DFT results

## K4Ge(P2S6)2 [C2/c], structure relaxed with r2SCAN+rVV10
DD-RSH-CAM with spin-orbit coupling results
calculated least direct gap: 4.26 eV

## Rh2S3 [Pbcn], geometry optimized with r2SCAN
CAM-B3LYP results
calculated least direct gap: 3.67 eV
measured: band gap = 0.8 eV (orthorhombic, thermal gap)

## hemimorphite (Zn4Si2O7(OH)2·H2O)
r2SCANh results
calculated least direct gap: 5.06 eV

## chalcopyrite AgAlS2 [I-42d], on the r2SCAN structure
G₀W₀@r2SCAN results
calculated least direct gap: 3.50 eV
measured: band gap = 3.19 eV (the energy of the direct band-edge exciton, at 300 K, by thermoreflectance spectroscopy, on a single crystal)

## CdSnP2 chalcopyrite, structure relaxed with r2SCAN+rVV10
an optimally tuned hybrid with spin-orbit coupling results
calculated least direct gap: 1.14 eV
measured: band gap = 1.23 eV (77 K, direct, A transition, photoluminescence)

## CsCeCdSe3 [Cmcm], structure relaxed with r2SCAN+rVV10
HISS results
calculated least direct gap: 3.49 eV
measured: band gap = 2.4 eV (orthorhombic)

## Li2In2SiSe6 [Cc]
revPBE results
calculated least direct gap: 1.60 eV
measured: band gap = 2.54 eV (powder)

## GdScO3 [Pnma]
r2SCANh results
calculated least direct gap: 5.85 eV